Calculated properties

Calculations on the (100) face of monoclinic CaSi4O9 (No. 12) with r2SCAN yield an ionization energy of 6.12 eV. With r2SCAN+rVV10, we obtain for monoclinic Cs3Ta18W12Sn2Sb4 (No. 12) a V/N of 24.6 Å³ per atom. With HSE06, we obtain for trigonal LiScHf3Te4Se4 (No. 156) a computed VBM–CBM gap of 0.62 eV. With r2SCAN, we obtain for tetragonal ScTa4Ge3 (No. 140) a V/N of 16.9 Å³ per atom. Calculations on tetragonal CsCuP2S6 (No. 140) with HSE06 yield a computed VBM–CBM gap of 2.38 eV. Calculations on orthorhombic YZr36Ni11N12 (No. 25) with r2SCAN yield a bulk modulus K of 157 GPa. With r2SCAN, we obtain for monoclinic CaZnMoO5 (No. 12) a V/N of 16.8 Å³ per atom. With r2SCAN+rVV10, we obtain for AgInTe2 (Pna21) an E_f of -0.32 eV atom⁻¹. Measurements on AgInTe2 (I-42d) find a formation enthalpy of -115 kJ/mol (at 298 K, by electromotive force measurements). With r2SCAN, we obtain for the (11-2) face of monoclinic RbCaAgSnO4 (No. 11) an ionization energy of 4.01 eV. With r2SCAN, we obtain for ZrSiSb (P4/nmm) a V/N of 20.4 Å³ per atom. Calculations on cubic Sr2Sb2O7 (No. 227) with r2SCAN yield a V/N of 13.5 Å³ per atom. With r2SCAN, we obtain for ZrFeP (Pnma) an E_f of -1.01 eV atom⁻¹. With r2SCAN, we obtain for rhombohedral RuO3 (No. 167) (remark: the magnetic order is undecided) a net magnetization of 0.00 Bohr magnetons per atom. Calculations on orthorhombic K2VO3 (No. 64) with r2SCAN yield a V/N of 17.3 Å³ per atom. Calculations on Rh2Pd6ZnIn7 (P4/mmm) with RPBE (remark: +0.08 eV on another face) yield a H adsorption energy (RPBE) of -0.27 eV. Calculations on Co3ZnSn2 (P6/mmm) with r2SCAN yield a computed VBM–CBM gap of 0.00 eV.